{"formula": "Mg2Hg2SeS3", "sg": "Fmm2, no. 42", "case": "S-site Sb (site 1 of 2), substitution level 1/12", "xc": "WC", "calculated widest gap in the density of states around EF [eV]": 0.356, "calculated E_gap (HOMO-LUMO) [eV]": 0.000}
{"formula": "ScInAl2N4", "sg": "I-4, no. 82", "case": "Al-site Cd (site 1 of 2), 12.5% Cd doping, -1% biaxial strain in the (001) plane", "xc": "PBEsol", "calculated widest gap in the density of states around EF [eV]": 1.905, "calculated E_gap (HOMO-LUMO) [eV]": 0.000}
{"formula": "β-Si3N4", "sg": "P63/m", "case": "neutral N interstitial, 28-atom cell", "xc": "PBE0@PBE", "remark": "doubtful", "calculated widest gap in the density of states around EF [eV]": 2.977, "expt.": "undoped Si3N4 (amorphous): band gap 4.8 eV (photoelectron spectroscopy)"}
{"formula": "Ge2SnSiO8", "sg": "P1", "case": "neutral O vacancy (site 2 of 8), 36-atom cell", "xc": "HSE06@PBE", "calculated widest gap in the density of states around EF [eV]": 4.741, "calculated E_gap (HOMO-LUMO) [eV]": 4.741}
{"formula": "ordered GaSe0.625S0.375", "sg": "P3m1, no. 156", "case": "neutral missing S atom (site 1 of 3), 48-atom supercell", "xc": "LDA", "calculated widest gap in the density of states around EF [eV]": 0.358, "calculated E_gap (HOMO-LUMO) [eV]": 0.358}
{"formula": "1T-HfS2", "sg": "P-3m1", "case": "As substituting for S, under -1% of biaxial strain in the (0001) plane, 1 in 18", "xc": "HSE06", "calculated widest gap in the density of states around EF [eV]": 0.484, "calculated E_gap (HOMO-LUMO) [eV]": 0.000, "expt.": "undoped HfS2 (P-3m1): band gap 1.9 eV"}
{"formula": "CdZn3O4", "sg": "Cm", "xc": "PBE+D3", "calculated widest gap in the density of states around EF [eV]": 0.325, "calculated E_gap (HOMO-LUMO) [eV]": 0.325, "expt.": "CdZn3O4 (alloy, P63mc): band gap 2.46 eV (film, near-band-edge luminescence)"}
{"formula": "Sn2Ge2SSe3", "sg": "R3m, no. 160", "case": "neutral antisite S on the Sn sublattice (next to 3 Se), 32-atom supercell", "xc": "LDA", "calculated widest gap in the density of states around EF [eV]": 0.365, "calculated E_gap (HOMO-LUMO) [eV]": 0.365}
{"formula": "Ga3AlPAs3", "sg": "Cm, no. 8", "case": "Ga-site Ge (next to 4 As), 8.33% Ge substitution", "xc": "PBEsol", "calculated widest gap in the density of states around EF [eV]": 0.769, "calculated E_gap (HOMO-LUMO) [eV]": 0.000}
{"formula": "K3Au3Sb2", "sg": "R-3m", "case": "Se substituting for Sb, 1 in 8", "xc": "LDA", "calculated widest gap in the density of states around EF [eV]": 0.883, "calculated E_gap (HOMO-LUMO) [eV]": 0.000}
{"formula": "AuLaO2", "sg": "P63/mmc, no. 194", "case": "La-site Cd, 25% Cd substitution", "xc": "PBE+D3(BJ)", "calculated widest gap in the density of states around EF [eV]": 1.752, "calculated E_gap (HOMO-LUMO) [eV]": 0.000}
{"formula": "LiGaS2", "sg": "R3m, no. 160", "case": "neutral Ga self-interstitial, 28-atom supercell", "xc": "PBE+D3", "calculated widest gap in the density of states around EF [eV]": 1.407, "calculated E_gap (HOMO-LUMO) [eV]": 0.000, "expt.": "LiGaS2 (Pna21): optical gap 4.02 eV (at 80 K, from a Tauc plot of absorption, on a single crystal)"}